Calculated properties

compound  symmetry  functional  average volume per atom [Å³ per atom]  experiment
Sc-Ru-Al compound Sc<sub>2</sub>RuAl  #123  r2SCAN meta-GGA  18  -
palladium fluoride PdF<sub>4</sub>  #13  r²SCAN+rVV10  13  PdF4 (Fdd2): volume 12.57 Å³/atom (diffraction)
Ba<sub>4</sub>NTe<sub>2</sub>  #139  r²SCAN+rVV10  36  -
lithium plutonium bromide Li<sub>3</sub>PuBr<sub>8</sub>  #12  r²SCAN+rVV10  27  -
La-Ag-Au compound La<sub>3</sub>Ag<sub>3</sub>Au  #44  r2SCAN meta-GGA  27  -
K<sub>3</sub>Cr(OH)<sub>6</sub>  #167  r²SCAN+U  11  -
La3Rh9Sn3Si2  P-62m  r2SCAN meta-GGA  18  -
Mg-In compound MgIn  #8  r2SCAN meta-GGA  23  MgIn (P4/mmm): volume 23.03 Å³/atom (diffraction)
Na2NiInO4  P2/m  r²SCAN+U  11  -
lithium chromium tin sulfide LiCrSnS<sub>4</sub>  #74  r2SCAN meta-GGA  20  -
K2WCl6  C2/m  r²SCAN+U+rVV10  26  -
potassium uranium titanium sulfide K<sub>3</sub>U<sub>2</sub>TiS<sub>6</sub>  #12  r2SCAN meta-GGA  25  -
PdBi  Cmc21  r2SCAN meta-GGA  21  volume 20.90 Å³/atom (diffraction)
La-Pt-In compound LaPtIn<sub>2</sub>  #63  r2SCAN meta-GGA  25  -
Ba<sub>4</sub>SbP<sub>2</sub>  #122  r²SCAN+rVV10  35  -
zirconium titanium ruthenium boride Zr<sub>2</sub>TiRu<sub>5</sub>B<sub>2</sub>  #127  r2SCAN meta-GGA  14  -